DFT results

compound & symmetry & case & functional & remark & average volume per atom [Å³ per atom] & experiment \\
\hline
FeSb2O6 & P4_2/mnm, No. 136 & - & r2SCAN meta-GGA & - & 11.5 & - \\
MnO2 & Pnnm & +1.5% biaxial strain in the (001) plane & PET-OMat-S (machine-learned potential) & - & 10.0 & unstrained MnO2 (P42/mnm): volume = 9.24 Å³/atom (diffraction) \\
Mg2CrTaN4 & P2/m, No. 10 & - & SevenNet-0 (machine-learned potential) & - & 10.4 & - \\
PbMgSn3Se2Te3 & Amm2, No. 38 & (001)-plane biaxial strain: -0.5% & PET-OMat-S (machine-learned potential) & - & 30.3 & - \\
PbF4 & I-43m, No. 217 & - & rev-vdW-DF2 & doubtful: two programs disagree under rev-vdW-DF2 & 14.5 & PbF4 (I4/mmm): volume = 14.48 Å³/atom (diffraction) \\
Mg3Sn3Se2Te4 & C2/m, No. 12 & - & HSE06 hybrid DFT & - & 27.8 & - \\
V2MoO8 & Cmm2, No. 35 & under uniaxial strain of -0.75% in the [100] direction & PET-MAD-S 1.6 (machine-learned potential) & - & 13.3 & unstrained V2MoO8 (Cmm2): volume = 13.18 Å³/atom (diffraction) \\
Nb3TiC2N2 & P3m1 & - & r2SCAN meta-GGA & - & 10.7 & - \\
HfWO5 & C2/m, No. 12 & Cm atomic arrangement with 71% mixed pairs & SevenNet-0 (machine-learned potential) & - & 14.6 & - \\
Rh7Li & Fm-3m & - & r2SCAN+D3(BJ)-ATM+SOC & - & 13.4 & - \\
W2IrRh3Al2 & Cmmm & - & PET-OMAD-S (machine-learned potential) & - & 13.9 & - \\
C17H15NO4 & P1, No. 1 & at a pressure of 3 GPa & PET-OMat-S+D3(BJ) (machine-learned potential) & - & 8.1 & C17H15NO4 (P1) at ambient pressure: volume = 10.02 Å³/atom (293 K, diffraction) \\
Ru7Co & Fm-3m, No. 225 & (001)-plane biaxial strain: -1.6% & r2SCAN meta-GGA & - & 12.9 & - \\
Y8C2BiPb3 & Amm2, No. 38 & (001)-plane biaxial strain: +0.8% & DFT (PBEsol) & - & 26.1 & - \\
Ca3SiO & Pnma, No. 62 & at a pressure of 4.5 GPa & DFT (PBEsol) & - & 19.1 & Ca3SiO (Pnma) at ambient pressure: volume = 20.98 Å³/atom (diffraction) \\
NaTaI6 & C2/m & +2% biaxial strain in the (010) plane & HSE06+D3 & - & 42.0 & - \\
Sr3Ga3Ge2TaO14 & P321, No. 150 & (0001)-plane biaxial strain: +1% & DFT (PBEsol) & - & 13.6 & - \\
Ag2Al & Pmmn, No. 59 & (001)-plane biaxial strain: -0.5% & DFT (PBEsol) & - & 16.2 & - \\
Mn6FeInO2 & Fm-3m, No. 225 & - & PET-OMat-S (machine-learned potential) & - & 16.6 & - \\
Al2B3P4As & R3m & - & SevenNet-l3i5 (machine-learned potential) & - & 15.1 & - \\
Ba6SSe3Te2 & C2/m, No. 12 & (100)-plane biaxial strain: -2.4% & r2SCAN meta-GGA & - & 36.9 & - \\
LiAgSr2Te2F2 & P-4m2 & - & DFT (PBEsol) & - & 21.7 & - \\
WNi & Pmma, No. 51 & - & HSE06 hybrid DFT & - & 13.0 & - \\
ordered CuBS1.5Se0.5 & Pc, No. 7 & under uniaxial strain of -1.5% in the [100] direction & r2SCAN meta-GGA & - & 14.6 & - \\